Calculated properties

According to GGA-PBE, rhombohedral LaFeO3 (#167) (-4.5% isotropic strain within the (0001) plane) has a reciprocal of the direction-averaged inverse hole effective mass of 0.463 m_e, a maximum local spin moment of 3.617 Bohr magnetons, an energy relative to the unstrained structure of 61.91 meV/atom and a mean in-plane stress σ_∥ (positive = tensile) of -19.30 GPa. Experiment gives unstrained LaFeO3 (orthorhombic perovskite, Pnma) an ordered moment of 4.6 μB (for Fe).
At the GGA-PBEsol level, a 2D form of As4 Br3 P3 (uniaxial ε = +1.2% along the shortest lattice translation) (remark: doubtful) shows a CBM depth below vacuum of 4.7 eV.
According to HSE06 hybrid DFT, layered perovskite KLaTiO4 (-0.8% isotropic strain within the (001) plane) has a calculated energy gap of 4.1 eV. As measured, unstrained KLaTiO4 (P4/nmm) has a band gap of 4.09 eV (powder).
At the revPBE level, Ge5 Hf1 N8 (#6) shows an electron effective mass m* of 0.24 m_e.
At the GGA-PBE level, LaSnAlTiO6 (F-43m) (+1% uniaxial strain along [111]) (remark: doubtful: the cell's symmetry or starting geometry may have kept it from a lower structure) shows a reciprocal of the direction-averaged inverse hole effective mass of 0.886 m_e, an energy relative to the unstrained structure of 0.909 meV/atom and a uniaxial stress σ (positive in tension) of 2.764 GPa.
At the GGA-PBEsol level, ordered In0.5Ga0.5Se (#23) (+1.5% isotropic strain within the (001) plane) shows a mean atomic volume of 25 Å3/atom.
According to MACE-MPA-0 (machine-learned potential), In1 N3 Sc2 (#164) has an E_form of -1.2 eV atom⁻¹.
According to PET-OMat-S (machine-learned potential), Al3 Ru3 Ti2 (#115) (-0.8% isotropic strain within the (100) plane) has a mean atomic volume of 15 Å3/atom.
At the DFT-LDA level, B3 N4 Sc1 (#12) shows an E_form of -1.5 eV atom⁻¹.
According to MACE-MPA-0 (machine-learned potential), Sn5Ge3C4 (P3m1) (remark: without LO-TO splitting) has a highest Γ-point phonon frequency of 924 cm⁻¹.
According to r2SCAN+rVV10, Mo4SSe4Te3 (P3m1) has a mean atomic volume of 22 Å3/atom.
At the GGA-PBE level, Ge1 Se3 Sn2 (#164) shows an E_form of -0.4 eV atom⁻¹.
According to GGA-PBEsol, Al1 Ga1 In2 O6 (#146) (-1.2% isotropic strain within the (0001) plane) has a lattice parameter a of 5.173 Å, a lattice parameter c of 13.91 Å, a mass density of 6.527 g/cm³, a mean NN distance of 1.966 Å, a shortest In nearest-neighbour distance of 2.069 Å and a longest In–neighbour distance in the first coordination sphere of 2.271 Å.
At the GGA-PBE level, chalcopyrite LiInSe2 (#122) shows an E_form of -0.9 eV atom⁻¹.
At the GGA-PBE level, SnGe3Te4 (C2/m) shows a calculated energy gap of 0.3 eV.
At the r2SCAN meta-GGA level, matlockite-type LaOCl shows an elastic stiffness coefficient c33 of 92.85 GPa, an elastic stiffness coefficient c44 of 32.88 GPa, a Poisson's ratio from the Hill-averaged bulk and shear moduli of 0.289, an isotropic aggregate V_P of 4.850 km/s, a transverse acoustic velocity v_T in polycrystalline form of 2.640 km/s and an elastic Debye temperature θ_D of 325.0 K.